First-principles data

* hexagonal Ge2Bi2Te5 (P-3m1): r²SCAN+rVV10 mean atomic volume 31.2 Å3/atom
* rutile GeO₂, ε_[001] = +2%, uniaxial: LDA lowest q = 0 optical phonon frequency ν_opt (minus sign if imaginary) 152.7 1/cm
* silver gallium aluminum oxide (Ag₂GaAlO₄) (P6̄m2): PBE lattice parameter a 2.976 Å, unit cell dimension c 24.89 Å, theoretical density 6.548 g cm⁻³, average nearest-neighbor distance 2.018 Å, distance from silver to the closest atom in its first coordination shell 2.118 Å, longest Ag bond length in the first coordination shell 2.124 Å
* hexagonal BN, biaxially strained by +1.5% in the (0001) plane: SCAN electron effective mass m* 0.53 mₑ
* Pb₂Si₃C₅ (R3m): PBE mean atomic volume 13.5 Å3/atom
* SiSn (Cm), biaxially strained by -0.75% in the (001) plane: PBEsol calculated band gap 0.00 eV
* pre-perovskite PbTiO3 (I4/m): PBEsol (remark: doubtful) shortest interatomic distance involving Pb 2.247 Å
* indium aluminum oxide (InAlO₃) (R3̄c): PBE+D3(BJ) mean atomic volume 10.1 Å3/atom
* alpha-GaPO₄ (P3₁21): HSE06@PBE calculated band gap 6.57 eV [observed: band gap 7.1 eV]
* 15R-ZnS: PBE mean atomic volume 20.2 Å3/atom [observed: volume 19.85 Å³/atom (15-layer polytype, diffraction)]
* rock-salt TiC (Fm-3m): MACE-MPA-0 (machine-learned potential) bulk modulus B 275 GPa [observed: bulk modulus 242 GPa (cubic, polycrystal, 293 K)]
* magnesium zinc oxide (MgZnO₂) (P3m1), biaxially strained by +1% in the (0001) plane: MACE-MPA-0 (machine-learned potential) mean atomic volume 12.4 Å3/atom
* KH₂PO₃Se (Cm): PBEsol electron effective mass m* 0.43 mₑ
* Mn2Co4HgGe (R-3m): SevenNet-l3i5 (machine-learned potential) Hill shear modulus 37.50 GPa, polycrystalline Young's modulus (Hill) 105.5 GPa, C11 288.2 GPa, C12 172.3 GPa, C13 133.5 GPa, C33 258.7 GPa
* CuPt-type InAlP₂: PBEsol mean atomic volume 22.8 Å3/atom
* hafnium molybdenum ruthenium silicide (Hf₂MoRu₃Si₃) (Amm2): PBEsol density of states N(E) averaged over approximately EF ± 0.2 eV 0.581 states/eV per atom